DFT results

HSE06 run on Ta2Si3C4Ge (R3m, rhombohedral), at 6 GPa finished: DOS within ~0.2 eV of EF = 0.172 states/eV per atom
HISS+SOC run on Pt5Cu (Cmmm, orthorhombic) finished: V/N = 14 Å³/atom
GGA-PBEsol run on Ta5W (P-3m1, trigonal) finished: DOS within ~0.2 eV of EF = 1.118 states/eV per atom
PBEsol0 run on SiO2 (silica) (I-42d, tetragonal) (remark: doubtful: it includes the strain energy of another functional's geometry) finished: E − E(C2221) = -1.95 meV atom⁻¹
PET-OMAD-S (machine-learned potential) run on ordered Si0.5Ge0.5 (R3m, rhombohedral) finished: V/N = 21 Å³/atom
LDA run on InGa4P3As2 (I-4m2) finished: lowest zone-centre optic mode frequency (negative when imaginary) = 47.87 1/cm
optB88-vdW run on Sr4PbTe3Se2 (Cm, monoclinic) finished: calculated energy gap = 1.9 eV
LDA run on Zr4N3O (Cmmm, orthorhombic) finished: DOS within ~0.2 eV of EF = 0.364 states/eV per atom
mBEEF run on Ba2TiSnS6 (Fm-3m, cubic) finished: V/N = 24 Å³/atom
HSEsol run on KIBr2 (R-3m, rhombohedral) finished: calculated energy gap = 2.8 eV
LDA run on Zn3S2Te (I-4m2) finished: calculated Eg^dir = 1.179 eV
PBEsol+D3(BJ) run on NaBaBi (F-43m, cubic) finished: K0 = 24 GPa
r2SCAN+D3(BJ)-ATM run on Ba2CdTeO6 (R-3, rhombohedral) (remark: without LO-TO splitting) finished: top zone-centre optical mode = 734 1/cm; vs lab value: Ba2CdTeO6 (Fm-3m): highest zone-centre phonon = 745 cm⁻¹ (powder, Raman)
GGA-PBEsol run on ScGe2InSeS4 (Cm, monoclinic) (remark: without LO-TO splitting) finished: top zone-centre optical mode = 290 1/cm
PET-OMat-S (machine-learned potential) run on WPt2Ni (I4/mmm, tetragonal) finished: K0 = 261 GPa
GAM run on 2H-AuAlO2 (P63/mmc, hexagonal) finished: E_f = -1.4 eV atom⁻¹
PET-OMat-S (machine-learned potential) run on Zr2NiAs4 (P-4m2, tetragonal) finished: elastic stiffness coefficient c44 = 65.50 GPa, Poisson's ratio (Voigt–Reuss–Hill average) = 0.310, longitudinal wave speed cL in a polycrystal = 5.111 km s⁻¹, isotropic aggregate VS = 2.681 km s⁻¹, Debye temperature (elastic) = 339.6 K
r²SCAN run on Ta2PtPd (Amm2, orthorhombic) finished: E_f = -0.4 eV atom⁻¹
GGA-PBEsol run on ZrNi4Ag (F-43m, cubic), +2.4% biaxial strain in the (001) plane finished: V/N = 13 Å³/atom
GGA-PBEsol run on K4Cu4Se3S (Imm2, orthorhombic) (remark: doubtful: the gap is so narrow that the bands may be inverted) finished: hole eff. mass (directional harmonic avg.) = 0.136 mₑ
HSE06 run on LaZrBi (P4/nmm, tetragonal) finished: V/N = 29 Å³/atom
r²SCAN run on HfPtPd2 (I4/mmm, tetragonal) finished: V/N = 16 Å³/atom
r2SCAN+D4+SOC run on MgBr2 (magnesium bromide) (R-3m, rhombohedral) finished: V/N = 27 Å³/atom
r²SCAN run on Y5ScN6 (C2/m, monoclinic) finished: E_f = -2.0 eV atom⁻¹
r²SCAN run on TiNb2Ru (F-43m, cubic), at 9 GPa (remark: without LO-TO splitting) finished: top zone-centre optical mode = 280 1/cm
GGA-PBEsol run on NiTeSe (P3m1, trigonal), on the lattice of PdTeSe finished: DOS within ~0.2 eV of EF = 0.493 states/eV per atom, mean Fermi velocity ⟨vF⟩ = 4.948 10⁵ m/s, Drude ħω_p (rms average over x, y and z) = 4.418 eV, ωp (basal plane) = 4.609 eV, intraband plasma frequency ωp (E ∥ c) = 4.007 eV, directionally averaged resistivity–mean free path product = 15.32 10⁻¹⁶ Ω m²
GGA-PBEsol run on Mg6NbV2Pb3 (C2/m) (remark: without LO-TO splitting) finished: top zone-centre optical mode = 290 1/cm
r²SCAN run on ordered Ga0.25Al0.75N (Cm, monoclinic) (remark: without LO-TO splitting) finished: top zone-centre optical mode = 736 1/cm
r2SCAN+D4 run on CdZn2S2Se (Imm2, orthorhombic) (remark: without LO-TO splitting) finished: top zone-centre optical mode = 318 1/cm
GGA-PBEsol run on Rb2HfCl2I4 (C2/m, monoclinic), -0.5% uniaxial strain along [100] finished: E(ε) − E(0) = 0.062 meV atom⁻¹, σ (uniaxial, tension positive) = -0.108 GPa
PET-OMAD-S (machine-learned potential) run on ordered Zn0.25Mg0.75 (P-6m2, hexagonal) finished: lowest zone-centre optic mode frequency (negative when imaginary) = 85.78 1/cm
HISS run on LaIBr2 (Cmc21, orthorhombic), +2% uniaxial strain along [100] finished: calculated Eg^dir = 4.115 eV